According to PET-OMAD-S (machine-learned potential), ScSn2N3 (P-3m1, no. 164) has an elastic constant C44 of 53.13 GPa, a Poisson's ratio (Hill average) of 0.315, a longitudinal speed of sound in a polycrystal of 5.951 km/s, a transverse speed of sound in a polycrystal of 3.094 km/s and an elastic Debye temperature of 438.2 K.

According to r²SCAN, Rh (Fm-3m) has an elastic constant C44 of 195.9 GPa, a Poisson's ratio (Hill average) of 0.259, a longitudinal speed of sound in a polycrystal of 6.336 km/s, a transverse speed of sound in a polycrystal of 3.612 km/s and an elastic Debye temperature of 498.7 K. Experiment gives Rh (Fm-3m) a C44 of 184.1 GPa (single crystal, 300 K), a Poisson's ratio of 0.27, a longitudinal speed of sound of 6.194 km/s (298 K), a transverse speed of sound of 3470 m/s, or 3.47 km/s and a Debye temperature of 480 K (0 K).

At the SevenNet-l3i5 (machine-learned potential) level, SrYZn2Ga2 (P-3m1, no. 164) shows an elastic constant C44 of 18.83 GPa, a Poisson's ratio (Hill average) of 0.309, a longitudinal speed of sound in a polycrystal of 3.792 km/s, a transverse speed of sound in a polycrystal of 1.993 km/s and an elastic Debye temperature of 233.9 K.

At the EAM (force field) level, Ti2FeCo9 (P4/mmm) shows an elastic constant C44 of 96.09 GPa, a Poisson's ratio (Hill average) of 0.350, a longitudinal speed of sound in a polycrystal of 5.445 km/s, a transverse speed of sound in a polycrystal of 2.616 km/s and an elastic Debye temperature of 380.9 K.

At the PET-OMat-S (machine-learned potential) level, LiLuS2 (R-3m, no. 166) shows an elastic constant C44 of 20.64 GPa, a Poisson's ratio (Hill average) of 0.246, a longitudinal speed of sound in a polycrystal of 4.214 km/s, a transverse speed of sound in a polycrystal of 2.444 km/s and an elastic Debye temperature of 300.2 K.

At the MACE-MPA-0 (machine-learned potential) level, Rh2RuAl4 (R3m, no. 160) shows an elastic constant C44 of 47.23 GPa, a Poisson's ratio (Hill average) of 0.299, a longitudinal speed of sound in a polycrystal of 5.680 km/s, a transverse speed of sound in a polycrystal of 3.043 km/s and an elastic Debye temperature of 412.8 K.

According to SevenNet-l3i5 (machine-learned potential), delafossite copper scandium oxide (R-3m, no. 166) has an elastic constant C44 of 17.36 GPa, a Poisson's ratio (Hill average) of 0.362, a longitudinal speed of sound in a polycrystal of 6.387 km/s, a transverse speed of sound in a polycrystal of 2.972 km/s and an elastic Debye temperature of 423.4 K.

According to MACE-MPA-0 (machine-learned potential), Ge6SnSSe6 (R3m) has an elastic constant C44 of 15.44 GPa, a Poisson's ratio (Hill average) of 0.297, a longitudinal speed of sound in a polycrystal of 3.003 km/s, a transverse speed of sound in a polycrystal of 1.612 km/s and an elastic Debye temperature of 186.2 K.

At the SevenNet-0 (machine-learned potential) level, Ag9Li (P4/m) shows an elastic constant C44 of 23.33 GPa, a Poisson's ratio (Hill average) of 0.404, a longitudinal speed of sound in a polycrystal of 3.336 km/s, a transverse speed of sound in a polycrystal of 1.340 km/s and an elastic Debye temperature of 173.3 K.

At the MACE-MPA-0 (machine-learned potential) level, Pb2HgS3 (I4/mmm, no. 139) shows an elastic constant C44 of 7.74 GPa, a Poisson's ratio (Hill average) of 0.222, a longitudinal speed of sound in a polycrystal of 2.400 km/s, a transverse speed of sound in a polycrystal of 1.434 km/s and an elastic Debye temperature of 159.2 K.

According to PET-MAD-S 1.6+D3(BJ) (machine-learned potential), CdAs2S4 (R-3m) has an elastic constant C44 of 16.20 GPa and a Poisson's ratio (Hill average) of 0.310.

According to SevenNet-0 (machine-learned potential), MnNi6In (P4/mmm, no. 123) has an elastic constant C44 of 49.66 GPa, a Poisson's ratio (Hill average) of 0.361, a longitudinal speed of sound in a polycrystal of 4.314 km/s, a transverse speed of sound in a polycrystal of 2.012 km/s and an elastic Debye temperature of 294.8 K.

At the PBEsol level, TiCo4Ni (F-43m) shows an elastic constant C44 of 94.73 GPa, a largest spin moment on one atom of 1.357 μB, a Poisson's ratio (Hill average) of 0.311, a longitudinal speed of sound in a polycrystal of 6.152 km/s, a transverse speed of sound in a polycrystal of 3.223 km/s and an elastic Debye temperature of 476.9 K.

According to PET-OMat-S (machine-learned potential), Pt3Pd4 (R3, no. 146) (at the lattice parameters of Pt3Ni4) has an elastic constant C44 of 80.54 GPa, a Poisson's ratio (Hill average) of 0.397, a longitudinal speed of sound in a polycrystal of 5.614 km/s, a transverse speed of sound in a polycrystal of 2.321 km/s and an elastic Debye temperature of 332.1 K.

At the PET-OMat-S (machine-learned potential) level, Fe5Si (P-62m, no. 189) shows an elastic constant C44 of 90.29 GPa, a Poisson's ratio (Hill average) of 0.171, a longitudinal speed of sound in a polycrystal of 5.526 km/s, a transverse speed of sound in a polycrystal of 3.482 km/s and an elastic Debye temperature of 518.3 K.

At the PET-OMat-S (machine-learned potential) level, ZrIr2SiGe (I4mm, no. 107) shows an elastic constant C44 of 38.44 GPa, a Poisson's ratio (Hill average) of 0.347, a longitudinal speed of sound in a polycrystal of 4.798 km/s, a transverse speed of sound in a polycrystal of 2.323 km/s and an elastic Debye temperature of 305.9 K.

At the MACE-MPA-0 (machine-learned potential) level, CoAuAg4Sn6 (P-3m1, no. 164) shows an elastic constant C44 of 22.60 GPa, a Poisson's ratio (Hill average) of 0.388, a longitudinal speed of sound in a polycrystal of 3.043 km/s, a transverse speed of sound in a polycrystal of 1.300 km/s and an elastic Debye temperature of 154.6 K.

According to MACE-MPA-0 (machine-learned potential), K2MoF6 (P-3m1, no. 164) has an elastic constant C44 of 3.18 GPa, a Poisson's ratio (Hill average) of 0.301, a longitudinal speed of sound in a polycrystal of 2.749 km/s, a transverse speed of sound in a polycrystal of 1.466 km/s and an elastic Debye temperature of 190.5 K.

According to MACE-MPA-0 (machine-learned potential), UAsSe (P4/nmm, no. 129) has an elastic constant C44 of 52.94 GPa, a Poisson's ratio (Hill average) of 0.249, a longitudinal speed of sound in a polycrystal of 3.866 km/s, a transverse speed of sound in a polycrystal of 2.236 km/s and an elastic Debye temperature of 264.3 K.

According to PET-OMat-S (machine-learned potential), NiCu6 (R-3, no. 148) has an elastic constant C44 of 48.32 GPa, a Poisson's ratio (Hill average) of 0.337, a longitudinal speed of sound in a polycrystal of 5.029 km/s, a transverse speed of sound in a polycrystal of 2.495 km/s and an elastic Debye temperature of 368.3 K.

At the MACE-MPA-0 (machine-learned potential) level, CeReIn5 (P4/mmm, no. 123) shows an elastic constant C44 of 55.65 GPa, a Poisson's ratio (Hill average) of 0.251, a longitudinal speed of sound in a polycrystal of 3.835 km/s, a transverse speed of sound in a polycrystal of 2.212 km/s and an elastic Debye temperature of 252.2 K.

At the MACE-MPA-0 (machine-learned potential) level, Pb4HgS4Te (I4/m) shows an elastic constant C44 of 8.90 GPa, a Poisson's ratio (Hill average) of 0.172, a longitudinal speed of sound in a polycrystal of 2.149 km/s, a transverse speed of sound in a polycrystal of 1.352 km/s and an elastic Debye temperature of 142.1 K.

At the SevenNet-l3i5 (machine-learned potential) level, zinc tin trioxide (R32, no. 155) shows an elastic constant C44 of 44.95 GPa, a Poisson's ratio (Hill average) of 0.355, a longitudinal speed of sound in a polycrystal of 5.772 km/s, a transverse speed of sound in a polycrystal of 2.738 km/s and an elastic Debye temperature of 401.5 K.

According to PET-OMAD-S (machine-learned potential), In2Al5P7 (R3m, no. 160) has an elastic constant C44 of 32.19 GPa, a Poisson's ratio (Hill average) of 0.293, a Vickers hardness (empirical estimate) of 5.593 GPa, a longitudinal speed of sound in a polycrystal of 6.320 km/s, a transverse speed of sound in a polycrystal of 3.421 km/s and an elastic Debye temperature of 406.9 K.

According to PET-OMat-S (machine-learned potential), PdCu2Li2 (R-3m, no. 166) has an elastic constant C44 of 19.69 GPa, a Poisson's ratio (Hill average) of 0.351, a longitudinal speed of sound in a polycrystal of 4.010 km/s, a transverse speed of sound in a polycrystal of 1.923 km/s and an elastic Debye temperature of 276.2 K.

According to MACE-MPA-0 (machine-learned potential), HfZrZn12In2 (I4/mmm) (on the lattice of HfZrPd12In2) has an elastic constant C44 of 5.34 GPa and a Poisson's ratio (Hill average) of 0.408.

According to HSE06, BiGaSO6 (P312, no. 149) has an elastic constant C44 of 80.38 GPa, a Poisson's ratio (Hill average) of 0.305, a longitudinal speed of sound in a polycrystal of 6.413 km/s, a transverse speed of sound in a polycrystal of 3.395 km/s and an elastic Debye temperature of 505.2 K.

At the SevenNet-0 (machine-learned potential) level, V4Co4Zn3Cu (I4mm, no. 107) shows an elastic constant C44 of 37.04 GPa, a Poisson's ratio (Hill average) of 0.394, a longitudinal speed of sound in a polycrystal of 5.412 km/s, a transverse speed of sound in a polycrystal of 2.262 km/s and an elastic Debye temperature of 327.9 K.

At the MACE-MPA-0 (machine-learned potential) level, Co3Ge2Te2 (R-3m, no. 166) (remark: doubtful: it relaxed to a cell whose proportions differ from the given one's by over 8%) shows an elastic constant C44 of 54.76 GPa, a Poisson's ratio (Hill average) of 0.259, a longitudinal speed of sound in a polycrystal of 4.000 km/s, a transverse speed of sound in a polycrystal of 2.282 km/s and an elastic Debye temperature of 291.2 K.

At the LDA level, VRh3 (Pm-3m, no. 221) shows an elastic constant C44 of 227.3 GPa, a Poisson's ratio (Hill average) of 0.248, a longitudinal speed of sound in a polycrystal of 6.909 km/s, a transverse speed of sound in a polycrystal of 3.997 km/s and an elastic Debye temperature of 561.6 K.

According to SevenNet-0 (machine-learned potential), Mg2HfAsO6 (R3) has an elastic constant C44 of 44.97 GPa, a Poisson's ratio (Hill average) of 0.251, a longitudinal speed of sound in a polycrystal of 5.404 km/s, a transverse speed of sound in a polycrystal of 3.116 km/s and an elastic Debye temperature of 453.1 K.

At the PBEsol level, LiHoO2 (R-3m, no. 166) shows an elastic constant C44 of 30.37 GPa, a largest spin moment on one atom of 3.846 μB, a Poisson's ratio (Hill average) of 0.300, a longitudinal speed of sound in a polycrystal of 4.499 km/s, a transverse speed of sound in a polycrystal of 2.406 km/s and an elastic Debye temperature of 351.1 K.